DFT results

| compound | space group | case | experimental value | functional | remark | result |
|---|---|---|---|---|---|---|
| InSbTe3 | - | sheet | - | PBE0@PBE | doubtful | ionization potential (IP) 5.3 eV |
| beta-GaS | P63/mmc | - | - | PBE+D3(BJ) | - | directionally averaged hole effective mass (harmonic mean) 0.406 m0 |
| 3R-NbS2 | R3m | sheet, 1 layer | - | r2SCAN+D3(BJ) | - | electronic density of states near the Fermi level (within about 0.2 eV) 0.926 states/eV per atom |
| trigonal CaAl2Ge2(11-20) | P-3m1 | 8.4 Å thick film | - | PBEsol+D3(BJ) | doubtful: it includes the strain energy of another functional's geometry | surface energy γ 1.2 J/m^2 |
| monoclinic Mg2Cd2HgTe3Se2 | C2 | - | - | PBEsol | - | V/N 31 A^3/atom |
| rhombohedral NbSiC2 | R3m | Va_Si^{0}, supercell of 28 atoms | - | PBE | - | mean outward NN displacement Δr around the defect 0.368 Å; largest displacement of a host atom 0.411 Å |
| monoclinic Li2TaNbO6 | C2/m | - | - | HSE06 | - | computed band gap Eg 5.2 eV |
| trigonal YAl2N3(10-10) | P-3m1 | 10.8 Å thick film | - | PBEsol | - | surface energy γ 2.8 J/m^2 |
| monoclinic ZrSnS2Se2 | P2/m | isolated sheet, 2-layer stack | - | optB86b-vdW | doubtful | electronic density of states near the Fermi level (within about 0.2 eV) 0.149 states/eV per atom |
| orthorhombic CuSc(010) | Cmcm | 4.9 Å thick film | - | PBE | - | work function 3.5 eV |
| SrCaRu2O6 | I-42m | - | - | LDA | doubtful: it includes the strain energy of another functional's geometry | ΔE_mix vs. I4/mcm SrRuO3 and I4/mcm CaRuO3 4.063 meV per atom |
| Na2ClBr | R-3m | (11-20) surface, 4.0 Å film | - | PET-OMat-S+D3(BJ) (machine-learned potential) | - | surface energy γ 0.4 J/m^2 |
| cubic Pb3SiGe4 | P-43m | - | - | PBE | - | formation energy per atom 0.2 eV per atom |
| HfSnTe4 | I-4 | neutral Sn vacancy, under -1.2% of biaxial strain in the (001) plane, 30-atom cell | - | HSE06 | - | computed maximum bandgap in the neighbourhood of the Fermi energy 0.871 eV; computed energy gap between occupied and unoccupied states 0.871 eV |
| β-GaSe | P63/mmc | sheet, 2 layers | GaSe (P-6m2): ionisation energy 5.4 eV (ultraviolet photoemission in ultrahigh vacuum) | LDA | - | ionization potential (IP) 5.5 eV |
| monoclinic ordered W0.25Mo0.75S2 | Cm | - | - | PBE+D3(BJ) | - | V/N 17 A^3/atom |
| tetragonal LaNi2Ge2 | I4/mmm | - | - | PBE | doubtful: it includes the strain energy of another functional's geometry | formation energy per atom -0.7 eV per atom |
| trigonal Cd6SeSTe4 | P3 | - | - | PBE+D3(BJ) | - | incompressibility 45 GPa |
| orthorhombic AlInGaPSb2 | C2221 | - | - | r2SCAN+rVV10 | - | computed band gap Eg 0.6 eV |
| hexagonal Pt2Sn3 | P63/mmc | - | a = 4.335, c = 12.961 Å (D5_b) | PBEsol | - | length of lattice vector a 4.357 Å; lattice parameter c 13.00 Å; crystal density 11.60 g cm⁻³; average nearest-neighbor distance ⟨dNN⟩ 2.723 Å; smallest interatomic separation 2.686 Å |
| B19 MoIr(100) | Pmma | 8.9 Å thick film | - | PBE | - | surface energy γ 2.5 J/m^2 |
| orthorhombic ScTaAl2(100) | Pmn21 | 3.8 Å thick film | - | PBE | - | electronic density of states near the Fermi level (within about 0.2 eV) 1.121 states/eV per atom |
| cubic Li3NbS4 | P-43m | As_S, As doping level: 12.5% | - | r2SCAN | - | length of lattice vector a 6.076 Å; mean distance between the dopant and its 4 nearest neighbours 2.702 Å |
| Al(111) | - | 6.9 Å thick film | - | r2SCAN | doubtful | electronic density of states near the Fermi level (within about 0.2 eV) 0.331 states/eV per atom |
| alpha-CsHF2 | I4/mcm | neutral H vacancy, 32-atom cell | - | PBE0@PBE | - | computed energy gap between occupied and unoccupied states 5.085 eV; total spin moment per cell 1 μ_B; highest spin moment of any atom 0.377 μ_B |
| rock-salt NbC | Fm-3m | (001) surface, 9.0 Å film | NbC (Fm-3m): mean surface energy 2.35 J/m² | PBE | - | surface energy γ 1.4 J/m^2 |
| hexagonal Na3Sb(10-10) | - | 13.9 Å thick film | - | r2SCAN | - | work function 3.2 eV |
| B2 TiRu | Pm-3m | (110) surface, 12.9 Å film | - | PBEsol | - | work function 4.6 eV |
| hexagonal Pt2Si(10-10) | P-62m | 11.2 Å thick film | - | LDA | - | electronic density of states near the Fermi level (within about 0.2 eV) 0.267 states/eV per atom |
| Ge | - | - | bulk modulus 77 GPa (diamond cubic) | GFN1-xTB (tight binding) | - | incompressibility 70 GPa |
| Hf3S5Te | - | isolated sheet | - | PBE | - | ionization potential (IP) 5.8 eV |
| ZrTiSn2S4Se4 | - | isolated sheet | - | HSE06 | - | computed band gap Eg 0.3 eV |